PBE0 predicts that Sr5Nb4O15 in P-3c1, No. 165 has a computed bandgap energy of 5.23 eV. In experiments on it, the optical gap is 4.04 eV (at an unstated temperature, from the onset of diffuse reflectance, on a powder).

B3LYP gives wurtz-stannite Li2CdGeS4 a lattice parameter a of 7.886 Å, a b of 6.930 Å and a c of 6.492 Å. Experiment gives it a = 7.737, b = 6.85, c = 6.369 Å (single crystal, 295 K, single-crystal X-ray diffraction, on the paper's own axes).

AM05 predicts that Pb2V2O5(SeO3)2 in P-1, No. 2 has a lattice parameter a of 6.877 Å, a b of 7.204 Å, a c of 9.910 Å, a unit-cell parameter α of 97.16 degrees, a β of 93.33 degrees and a unit cell angle ∠(a, b) of 95.50 degrees.

rev-vdW-DF2 gives rutile-type NiF2 (remark: in its own antiferromagnetic order) a net spin moment of 0.00 Bohr magnetons per atom.

OFR2 gives NaSb in P21/c, No. 14 a lattice parameter a of 6.697 Å, a b of 6.256 Å, a c of 12.269 Å and a β of 117.41 degrees. In the lab, it shows a = 6.8, b = 6.34, c = 12.48 Å (experimental cell quoted from Crystal Structures 1, on the paper's own axes).

PBE+U gives BaMn2P2 in I4/mmm, No. 139 a P-wave velocity of 4.32 km s⁻¹, a shear sound velocity of 2.43 km s⁻¹ and a characteristic Debye temperature Θ of 277 K. When BaMn2P2 (I4/mmm) is measured, the Debye temperature is 348 K (ThCr2Si2-type tetragonal, single crystal, calorimetric, low-temperature heat capacity).

B3LYP predicts that Li3Al2 in R-3m has a lattice parameter a of 4.451 Å and a c of 14.264 Å. Measurements on it find a = 4.482, c = 14.18 Å (powder X-ray diffraction).

SCAN predicts that rock salt MgS in Fm-3m, No. 225 has a second-order elastic constant C33 of 154 GPa, a second-order elastic constant C44 of 60.9 GPa and a second-order elastic constant C66 of 60.9 GPa.

AM05 gives CuSO4 in Pnma a cell volume per atom of 11.7 Å^3/atom. Experiment gives it a volume of 11.36 Å³/atom (diffraction).

BLYP gives c-BN a compression modulus of 355 GPa. As measured, BN (F-43m) has a bulk modulus of 369 GPa (cubic).

r²SCANh predicts that CsCl-type YMg has a formation energy of -0.11 eV atom⁻¹. Experimentally, YMg (Pm-3m) has a formation enthalpy of -25.2 kJ/mol (powder).

HSE06+D3 gives matlockite-type BaClF an isotropic shear modulus of 21.8 GPa, a Young's modulus (isotropic average) of 56.8 GPa, an aggregate Poisson's ratio of 0.305, a second-order elastic constant C11 of 79.1 GPa, a second-order elastic constant C12 of 27.8 GPa and a second-order elastic constant C13 of 38.4 GPa. In the lab, it shows a C11 of 71.9 GPa (sound velocities), a C12 of 28.2 GPa (sound velocities) and a C13 of 31.9 GPa (sound velocities).